Calculated properties

| Formula | Symmetry | Case | Method | Remark | Result | experiment |
|---|---|---|---|---|---|---|
| monoclinic Pd₂Cu₄Ag | #8 | - | EAM (force field) | - | G_VRH 28.33 GPa; Young's modulus (Voigt–Reuss–Hill average) 79.46 GPa; maximum phonon frequency at Γ (simulation cell) 211.3 cm-1; energy of mixing ΔE_mix (reference states: Pd₂Ag₅ and Pd₂Cu₅, both in space group C2/m) 19.81 meV atom⁻¹; Poisson's ratio (Hill) 0.403; longitudinal sound speed in the polycrystalline material 4.170 km s⁻¹ | - |
| tetragonal Rh₂NiInC | #123 | - | PET-OMat-S (machine-learned potential) | - | G_VRH 57.24 GPa; Young's modulus (Voigt–Reuss–Hill average) 156.7 GPa; elastic constant C11 321.2 GPa; elastic constant C12 153.3 GPa; elastic constant C13 147.4 GPa; elastic constant C33 259.9 GPa | - |
| η-uranic oxide | - | - | HLE16 | - | calculated bandgap 1.5 eV | UO3 (Pm-3m): band gap = 2.17 eV (experimental value quoted from Idriss) |
| Dy2AuAl6Si4 | R-3m | - | PET-OMat-S (machine-learned potential) | not the ground state | cell volume per atom 20 Å3/atom | volume = 19.61 Å³/atom (293 K, diffraction) |
| monoclinic TiNb₂C₂ | #15 | - | PBEsol | - | Debye temperature from elastic constants 568.0 K | - |
| cubic RbKNaSb | #216 | (110) slab, 14.4-Å-thick slab | HISS | doubtful: it includes the strain energy of another functional's geometry | surface energy σ 0.2 J/m2 | - |
| monoclinic pentacopper silicide | #8 | Ge atom occupying a Si lattice site (Ge_{Si}), 1 out of 6 | r2SCAN | - | a-axis length 9.300 Å; lattice constant b 2.651 Å; c 5.926 Å; mean dopant-site bond length (CN = 12) 2.566 Å; ΔV_atom/V_atom 0.800 % | - |
| hexagonal Ta₄InC₂P | #187 | - | OFR2 | - | near-Fermi-level density of states (DOS, window half-width ≈ 0.4 eV) 0.374 states/eV per atom | - |
| trigonal HfP₂O₆ClF | #156 | - | G0W0+BSE | - | lowest direct exciton binding energy 1.435 eV; E_opt (first bright exciton) 7.511 eV; refractive index at 589 nm including excitonic effects 1.621 | - |
| double perovskite Sr₂CeIrO₆ | - | (010) slab, 8.8-Å-thick slab | PBEsol | - | near-Fermi-level density of states (DOS, window half-width ≈ 0.2 eV) 0.355 states/eV per atom; spin polarization around the Fermi energy -58.48 %; maximum spin magnetic moment on a single atom 0.438 Bohr magnetons | - |
| cubic NbGe | #198 | (001) slab, 7.6-Å-thick slab | r2SCAN+SOC | - | work function φ 4.1 eV | - |
| trigonal ordered InP₀.₅As₀.₂₅Sb₀.₂₅ | #156 | (112̄0) slab, 4.3-Å-thick slab | vdW-DF2 | - | calculated bandgap 1.6 eV | - |